Sr2IrAuC (P4/mmm) by r2SCAN meta-GGA → D(E) averaged from about 0.2 eV below to about 0.2 eV above EF 0.325 states/eV per atom, direction-averaged Drude plasma frequency 4.405 eV, basal-plane Drude plasma energy ħω_p 2.257 eV, ħω_p,c 6.929 eV, mean ρ0 × λ over crystal directions 19.73 10⁻¹⁶ Ω m², ρλ figure of merit for basal-plane transport 65.06 10⁻¹⁶ Ω m²
RhNiCu (P3m1) by RPA@PBEsol (remark: doubtful: it includes the strain energy of another functional's geometry) → ΔEf 0.03 eV/atom
ordered GaP0.8Sb0.2 (Imm2), ε_biax = +0.5% in the (100) plane by GFN1-xTB (tight binding) → V/N 23.8 A^3/atom
Tl2PbCl4 (C2/m) by SevenNet-0 (machine-learned potential) (remark: doubtful: it relaxed to a cell whose proportions differ from the given one's by over 8%) → ΔEf -1.16 eV/atom
Na2CaSnCl6 (R3) by DFT (PBEsol) → ΔEf -1.79 eV/atom
InAlO3 (Pmn21) by DFT (PBEsol) (remark: without LO-TO splitting) → ω_max(Γ) 1048 1/cm
α-Sn, ε_biax = +4.5% in the (001) plane by r2SCAN meta-GGA → D(E) averaged from about 0.2 eV below to about 0.2 eV above EF 0.072 states/eV per atom, energy relative to the unstrained structure 27.38 meV atom⁻¹, mean in-plane stress (negative in compression) 2.567 GPa
ordered Mg0.5Zn0.25Cd0.25Se (Cm), ε_biax = +1% in the (010) plane by DFT (PBEsol) (remark: without LO-TO splitting) → ω_max(Γ) 289 1/cm
Sr2YAlAg2Se6 (Cm) by r2SCAN meta-GGA → bulk modulus 56 GPa
GeSi3C4 (P-4m2), +3% uniaxial strain along [001], other dimensions held by DFT (PBEsol) → ε(0) 10.8
Ag2ScGaSSe3 (P1) by SG4 → longitudinal acoustic velocity (polycrystalline average) 3.092 km/s, isotropic aggregate VS 1.424 km/s, elastic Debye temperature θD 165.1 K
ordered Sr0.5Ca0.5TiO3 (Pmc21) by HSE06 hybrid DFT → calculated energy gap 3.91 eV
Pt5Ni (P4/mmm) by HSE06 hybrid DFT (remark: doubtful) → min. optical phonon freq. at Γ (imag. as negative) -143.0 1/cm
Nb5Sn (Cmmm) by DFT-LDA (remark: doubtful: it includes the strain energy of another functional's geometry) → ΔEf -0.09 eV/atom
Pd4Sn (P2/m) by HSE06 hybrid DFT → calculated energy gap 0.00 eV
ordered In0.4Al0.6P (I-4m2), external pressure of 1 GPa by HSE06 hybrid DFT (remark: without LO-TO splitting) → ω_max(Γ) 468 1/cm
CoPtB2 (Amm2) by DFT (PBEsol) → ΔEf -0.15 eV/atom
ordered Ba0.25Sr0.75NiSi (I4mm), ε_biax = +1.5% in the (100) plane by HSEsol → calculated energy gap 0.00 eV
Y5LaN6 (C2/m) by HSE06 hybrid DFT → calculated energy gap 1.10 eV
BaCaSn (P-1) by PET-OMAD-S (machine-learned potential) → V/N 37.2 A^3/atom
Ca2CuO3 (Immm), ε_biax = +1% in the (100) plane by HSE06 hybrid DFT (remark: without LO-TO splitting) → ω_max(Γ) 614 1/cm [expt.: unstrained Ca2CuO3 (Immm): highest zone-centre phonon = 670 cm⁻¹ (powder, FTIR transmission)]
LiCu3 (Pmm2) by r2SCAN meta-GGA (remark: doubtful) → average Fermi velocity 8.250 10⁵ m/s
ordered BaAl0.5Ga1.5O4 (P1) by DFT (PBEsol) (remark: doubtful: the cell and its end members may not have kept one structure) → formation energy referenced to the C2 phases of BaAl2O4 and BaGa2O4 4.223 meV atom⁻¹
InGa5As6 (P31m) by r2SCAN meta-GGA → volumetric mass density 5.348 g/cm^3, mean nearest-neighbor separation 2.466 Å, lattice parameter along the a axis 7.007 Å, cell length c 6.666 Å, average bond length from In to its 4 closest atoms 2.621 Å, average bond length from Ga to its 4 closest atoms 2.460 Å
La2Rh4NiPtB2 (I4/mmm) by HSE06 hybrid DFT (remark: without LO-TO splitting) → ω_max(Γ) 607 1/cm
NbRu2Fe (I4/mmm) by DFT (PBEsol) → V/N 14.2 A^3/atom
cubic Ca2Sn (Fm-3m) by r2SCAN+D3(BJ) → V/N 35.2 A^3/atom
ordered TaW0.5Mo0.5C2 (P3m1), using the Ta2WMoN4 cell parameters by HSE06 hybrid DFT → D(E) averaged from about 0.2 eV below to about 0.2 eV above EF 0.487 states/eV per atom
HfZrLiZn (P4mm) by r2SCAN+SOC → V/N 18.1 A^3/atom
Ti5NbCN5 (P3m1) by HSE06 hybrid DFT → ΔEf -1.59 eV/atom
ordered Sn0.4Si0.2Ge0.4 (R3m), external pressure of 4 GPa by r2SCAN meta-GGA → min. optical phonon freq. at Γ (imag. as negative) 28.93 1/cm
HfZrAuAg (P4mm) by PET-MAD-S 1.6 (machine-learned potential) → elastic tensor component C44 76.70 GPa, Poisson's ratio (Hill) 0.298, longitudinal acoustic velocity (polycrystalline average) 3.935 km/s, isotropic aggregate VS 2.111 km/s, elastic Debye temperature θD 260.1 K